First-principles data

Formula; Symmetry; observed; Functional; Result
α-Si3N4; P31c; optical gap 5.6 eV (powder, diffuse reflectance edge); PBEsol; calculated band gap 4.54 eV
Ga3Ni2Co4Fe3; P-3m1, no. 164; -; PET-OMat-S (machine-learned potential); volume 11.8 Å³/atom
ordered PbSe0.5Te0.5; P3m1, no. 156; -; MACE-MPA-0 (machine-learned potential); volume 41.4 Å³/atom
AgCu2N; P4/mmm; -; PBE+D3(BJ); calculated smallest direct gap 0.237 eV